Simulation summary

Formula & Symmetry & Case & Method & Remark & Result & experiment \\
\hline
TiAg₂Cs₂Se₄ & C222 & - & DD-r2SCANH+SOC & - & computed energy gap 2.7 eV & - \\
InTe-II & - & under biaxial strain of +2.4% in the (111) plane & MACE-MPA-0 (machine-learned potential) & - & strain-induced change in total energy 5.026 meV per atom; average in-plane normal stress (+ tensile, − compressive) 1.058 GPa & - \\
GaZn₂AuLa & I4̄m2 & - & SevenNet-l3i5 (machine-learned potential) & - & bulk elastic modulus 80 GPa & - \\
Au₄Pd₂Ca & I4/mmm & - & PET-MAD-S 1.6 (machine-learned potential) & - & formation enthalpy -0.4 eV per atom & - \\
NbB & Pnma & - & PBEsol & without LO-TO splitting & maximum zone-center phonon frequency (no LO-TO splitting) 638 cm⁻¹ & - \\
L12 AgPt₃ & Pm3̄m & under uniaxial strain of +1.6% in the [001] direction & LDA & - & cell volume per atom 15 Å³ per atom & unstrained AgPt3 (Pm-3m): volume 14.83 Å³/atom (diffraction) \\
NiWTi₂ & P4/mmm & - & PBEsol & - & θ_D^el 342.9 K & - \\
Mg₃Ge₂CN₆ & C2/m & - & revTPSS & doubtful: it includes the strain energy of another functional's geometry & E_mix (ref. MgCN₂ and MgGeN₂, both R3̄m) 350.0 meV per atom & - \\